{"formula": "Ti2VPt", "sg": "Fm-3m", "xc": "PET-OMat-S (machine-learned potential)", "remark": "without LO-TO splitting", "ω_max(Γ) [cm^-1]": 240}
{"formula": "Ca2BiVO6", "sg": "I4/m", "xc": "PET-OMat-S (machine-learned potential)", "remark": "without LO-TO splitting", "ω_max(Γ) [cm^-1]": 734}
{"formula": "TiCoBi", "sg": "F-43m", "xc": "PET-OMat-S (machine-learned potential)", "remark": "without LO-TO splitting", "ω_max(Γ) [cm^-1]": 229}
{"formula": "K3P", "sg": "P63/mmc", "xc": "revPBE", "remark": "without LO-TO splitting", "ω_max(Γ) [cm^-1]": 167}
{"formula": "cubic LiTaO3", "sg": "No. 221", "xc": "PET-MAD-S 1.6 (machine-learned potential)", "remark": "without LO-TO splitting", "ω_max(Γ) [cm^-1]": 607}
{"formula": "cubic BaZrO3", "xc": "PBEsol", "remark": "without LO-TO splitting", "ω_max(Γ) [cm^-1]": 502, "experiment": "highest zone-centre phonon 516 cm⁻¹ (cubic perovskite, single crystal, infrared reflectivity with Kramers-Kronig analysis)"}
{"formula": "tetragonal NiCu2Hg", "sg": "No. 123", "xc": "MACE-MPA-0 (machine-learned potential)", "remark": "without LO-TO splitting", "ω_max(Γ) [cm^-1]": 197}
{"formula": "LiLu4GaS8", "sg": "F-43m", "xc": "PET-OMat-S (machine-learned potential)", "remark": "without LO-TO splitting", "ω_max(Γ) [cm^-1]": 325}
{"formula": "hexagonal NaBeSb", "sg": "No. 194", "case": "-0.8% biaxial strain in the (0001) plane", "xc": "r2SCAN", "remark": "without LO-TO splitting", "ω_max(Γ) [cm^-1]": 550}
{"formula": "FeB-type TiSi", "sg": "Pnma", "case": "+1% uniaxial strain along [001]", "xc": "PET-OMat-S (machine-learned potential)", "remark": "without LO-TO splitting", "ω_max(Γ) [cm^-1]": 438}
{"formula": "hexagonal AgYO2", "sg": "No. 194", "case": "-1.5% biaxial strain in the (11-20) plane", "xc": "PBEsol", "remark": "without LO-TO splitting", "ω_max(Γ) [cm^-1]": 679}
{"formula": "cubic RhAl2", "sg": "No. 225", "xc": "PBEsol", "remark": "without LO-TO splitting", "ω_max(Γ) [cm^-1]": 312}
{"formula": "trigonal Al2NP", "sg": "No. 156", "case": "+2.4% biaxial strain in the (10-10) plane, other dimensions held", "xc": "PET-MAD-S 1.6 (machine-learned potential)", "remark": "without LO-TO splitting", "ω_max(Γ) [cm^-1]": 624}
{"formula": "B2 LaCd", "xc": "PBEsol", "remark": "without LO-TO splitting", "ω_max(Γ) [cm^-1]": 104}
{"formula": "monoclinic Ga2Al2GeO8", "sg": "No. 12", "xc": "PBEsol", "remark": "without LO-TO splitting", "ω_max(Γ) [cm^-1]": 855}
{"formula": "cubic Pt2P", "sg": "No. 225", "xc": "PET-OMat-S (machine-learned potential)", "remark": "without LO-TO splitting", "ω_max(Γ) [cm^-1]": 204}
{"formula": "hexagonal Li2Pd", "sg": "No. 191", "xc": "PBEsol", "remark": "without LO-TO splitting", "ω_max(Γ) [cm^-1]": 482}
{"formula": "hexagonal Na6PBi", "sg": "No. 187", "xc": "PBE", "remark": "without LO-TO splitting", "ω_max(Γ) [cm^-1]": 210}
{"formula": "tetragonal ordered Hf0.5Zr0.5O2", "sg": "No. 115", "xc": "r2SCAN", "remark": "without LO-TO splitting", "ω_max(Γ) [cm^-1]": 660}
{"formula": "c-BN", "case": "-2.4% uniaxial strain along [110]", "xc": "MACE-MPA-0+D3(BJ) (machine-learned potential)", "remark": "without LO-TO splitting", "ω_max(Γ) [cm^-1]": 1032, "experiment": "unstrained BN (zinc blende (cubic), F-43m): highest zone-centre phonon 1056 cm⁻¹ (Raman scattering)"}
{"formula": "B2 RuGa", "xc": "PBEsol", "remark": "without LO-TO splitting", "ω_max(Γ) [cm^-1]": 223}
{"formula": "BSb", "case": "free-standing 2D crystal", "xc": "PET-OMat-S+D3(BJ) (machine-learned potential)", "remark": "without LO-TO splitting", "ω_max(Γ) [cm^-1]": 703}
{"formula": "TlAlCO", "sg": "P63mc", "xc": "MACE-MPA-0 (machine-learned potential)", "remark": "without LO-TO splitting", "ω_max(Γ) [cm^-1]": 578}
{"formula": "hexagonal ThAu2", "sg": "No. 191", "xc": "r2SCAN", "remark": "without LO-TO splitting", "ω_max(Γ) [cm^-1]": 145}